Crystal & Space group & Case & Theory & Remark & Net moment [μB/atom] & measured \\
\hline
orthorhombic KFeO$_{2}$ & Pbca, #61 & - & optB88-vdW & in its own antiferromagnetic order & 0.0 & - \\
monoclinic V$_{6}$O$_{13}$ & C2/m, #12 & - & BEEF-vdW & - & 0.1 & - \\
monoclinic MoF$_{5}$ & C2/m, #12 & - & PBE+D3 & D3 may have made this false & 0.0 & - \\
Heusler Pd$_{2}$HfIn & - & - & RPBE & - & 0.0 & - \\
L10 FePt & - & - & DFT-PBEsol & in its own antiferromagnetic order & 0.0 & net moment 1.7 μB/atom \\
hexagonal Mn$_{3}$Sn & P6$_{3}$/mmc, #194 & - & r²SCAN+D4 & in its own antiferromagnetic order & 0.0 & - \\
monoclinic Tl$_{2}$CeP$_{2}$S$_{7}$ & P2$_{1}$/c, #14 & - & DFT-PBEsol & in its own antiferromagnetic order & 0.0 & - \\
beta-FeSe & P4/nmm, #129 & - & HSEsol & in its own antiferromagnetic order & 0.0 & - \\
triclinic CuSO$_{4}$·5H$_{2}$O & P$\bar{1}$, #2 & - & PBE+D3 & - & 0.0 & - \\
NaCl-type TmTe & - & explicit 4f valence electrons & B3LYP & in its own antiferromagnetic order & 0.0 & - \\
orthorhombic LiEuPSe$_{4}$ & Ama2, #40 & - & LAK & - & 1.0 & - \\
olivine LiMnPO$_{4}$ & - & - & r²SCAN0 & in its own antiferromagnetic order & 0.0 & - \\